Computed values

crystal & space group & case & expt. & method & result \\
\hline
monoclinic Li2GaAlO4 & C2/m & +2% (001) biaxial strain & - & DFT-PBE & calculated direct band gap 4.611 eV \\
tetragonal TiMoRu3Co3 & P4mm & under 4 GPa & - & PET-MAD-S 1.6 (machine-learned potential) & volume 12.5 Å³/atom \\
BaPbTi2O6 & I4mm & +1% biaxial strain in the (110) plane & - & DFT-PBE & total energy per atom referenced to zero strain 0.659 meV/atom; mean in-plane stress σ∥ (positive = tensile) 0.968 GPa \\
trigonal Pb3Ge13 & P3m1 & under +0.75% shear between [1-100] and [0001] & - & MACE-MPA-0 (machine-learned potential) & total energy per atom referenced to zero strain 0.097 meV/atom; stress in shear 0.154 GPa \\
cubic CsSnBr3 & Pm-3m & - & - & CHGNet 0.3.0 (machine-learned potential) & volume 41.5 Å³/atom \\
spinel LiTi2O4 & Fd-3m & - & - & DFT-PBE & density of electronic states g(E) within roughly 0.4 eV on either side of the Fermi level 0.338 states/eV per atom \\
orthorhombic Ga4PAs3 & Amm2 & +3% equibiaxial strain in (001), other strain components zero & - & DFT-PBEsol & total energy per atom referenced to zero strain 19.21 meV/atom; mean in-plane stress σ∥ (positive = tensile) 4.365 GPa \\
tetragonal PtS & P42/mmc & +1.5% (100) biaxial strain & unstrained PtS (P42/mmc): volume = 18.36 Å³/atom (diffraction) & GFN1-xTB (tight binding) & volume 18.7 Å³/atom \\